Computed values

Formula, Symmetry, Case, Functional, Remark, Result, experimental value
CuFe3, No. 221, -, PBEsol, -, volume per atom 10.9 Å³/atom, -
AgHfZn2, No. 225, -, vdW-DF-cx, -, incompressibility 113 GPa, -
EuRu2SiP, I4mm, -, PBEsol, -, electronic DOS in a window of about ±0.2 eV centered on the Fermi energy 1.174 states/eV per atom; spin polarisation near the Fermi level 67.73 %; max. atomic spin moment ms 6.411 μ_B, -
NiPd3Pt3Sn, No. 38, -, r2SCAN, -, ΔHf -0.20 eV atom⁻¹, -
MgO12V5, No. 5, -1% [100] uniaxial strain, PBEsol, -, electronic DOS in a window of about ±0.4 eV centered on the Fermi energy 0.370 states/eV per atom; spin polarisation near the Fermi level 51.24 %; max. atomic spin moment ms 1.383 μ_B; total energy per atom referenced to zero strain 0.357 meV per atom; uniaxial stress σ (positive in tension) -0.861 GPa, -
Co3Ni2Ru5, No. 38, "Amm2 ordered phase, 60% dissimilar pairs", PBEsol, -, volume per atom 11.9 Å³/atom, -
hexagonal iron germanide, No. 191, +3% [0001] uniaxial strain, LAK, -, electronic DOS in a window of about ±0.2 eV centered on the Fermi energy 0.456 states/eV per atom; spin polarisation near the Fermi level -1.75 %; max. atomic spin moment ms 2.605 μ_B, "unstrained FeGe (P6/mmm): ordered moment = 1.6 μB (single crystal, for Fe, 4.2 K, single-crystal neutron diffraction)"
Ag4Au5Cu, P2/m, -, PBEsol, -, calculated band gap 0.00 eV, -
HfPtS6Sn, No. 163, -, SCAN+rVV10, -, ΔHf -0.90 eV atom⁻¹, -
Cl6GaRu, No. 148, -, PBEsol, -, volume per atom 20.2 Å³/atom, -
AlCa2Si3Zn4, No. 21, -, r2SCAN, -, volume per atom 18.0 Å³/atom, -
AgErS2, No. 109, -, r2SCAN, -, volume per atom 21.5 Å³/atom, -
Ca3HgZn3, No. 44, -, r2SCAN, -, ΔHf -0.32 eV atom⁻¹, -
Al5Co2Mn, No. 139, -, r2SCAN, -, electronic DOS in a window of about ±0.2 eV centered on the Fermi energy 0.289 states/eV per atom; spin polarisation near the Fermi level 17.30 %; max. atomic spin moment ms 2.758 μ_B, -
In3Pd2PtTi3, No. 189, -, r2SCAN+rVV10, -, electronic DOS in a window of about ±0.2 eV centered on the Fermi energy 0.384 states/eV per atom; spin polarisation near the Fermi level 28.35 %; max. atomic spin moment ms 0.605 μ_B, -
CoPdV6, No. 200, -, OFR2, -, volume per atom 12.8 Å³/atom, -
2H-germanium, -, +3% biaxial strain parallel to (11-20), r2SCAN, -, ε⊥ (normal to the (11-20) plane) -0.963 %, -
Mn2Ga2Si, P-3m1, -3% biaxial strain in the (0001) plane, LDA, -, magnetization M 0.50 μB/atom, -
scheelite-type CaMoO4, I41/a, -, SCAN, doubtful, directional harmonic mean hole mass ⟨1/mh*⟩⁻¹ 2.128 mₑ, -
AgINi2O6, No. 146, -1% biaxial strain parallel to (0001), HSE06, not the ground state, volume per atom 11.5 Å³/atom, -
BCu2Pd6, No. 225, +3% biaxial strain parallel to (001), PBEsol, -, electronic DOS in a window of about ±0.2 eV centered on the Fermi energy 0.592 states/eV per atom; mean in-plane stress (negative in compression) 3.218 GPa, -
InO3Sc, No. 160, -, PBEsol, -, incompressibility 165 GPa, -
USbBi, P4/nmm, "+3.6% biaxial strain in the (001) plane, other dimensions held", SCAN+rVV10, -, calculated band gap 0.00 eV, -
carbon dioxide, No. 136, at 4 GPa, HSE06+D3, without LO-TO splitting, ω_max(Γ) 2443 cm-1, "CO2 (alpha-CO2 (cubic), Pa-3): highest zone-centre phonon = 2344 cm⁻¹ (film, 65 K, infrared transmission spectroscopy)"
IrLa4PdSn8, No. 8, -, PET-OMat-S (machine-learned potential), -, lowest zone-centre optic mode frequency (negative when imaginary) 26.35 cm-1, -
CdMg2O4Zn, No. 2, -, SCAN, doubtful: it includes the strain energy of another functional's geometry, ΔE vs. C2/m order 3.578 meV per atom, -
EuNiCu2, R3m, -, PBEsol, -, mass per unit volume 8.146 g cm⁻³; mean nearest-neighbour distance 2.488 Å; unit-cell edge length a 4.084 Å; unit-cell edge length c 14.30 Å; mean Eu-site bond distance (CN = 2) 2.789 Å, -
PdAuSn6, R-3, on the lattice of NiAuSn6, r2SCAN-L, -, electronic DOS in a window of about ±0.2 eV centered on the Fermi energy 0.410 states/eV per atom, -
PtSCl2, P-1, "+2.4% biaxial strain in the (100) plane, other dimensions held", DD-RSH-CAM, -, calculated band gap 3.63 eV, -
Ag2PtSr, No. 63, -, PBEsol, -, volume per atom 21.4 Å³/atom, -
LaMnSb2, No. 129, same cell size and shape as YMnSb2, HSE06, -, magnetization M 0.02 μB/atom, -
SiO2, Ama2, at 16 GPa, Vashishta (force field), -, volume per atom 10.4 Å³/atom, SiO2 (P3221) at ambient pressure: volume = 12.54 Å³/atom (diffraction)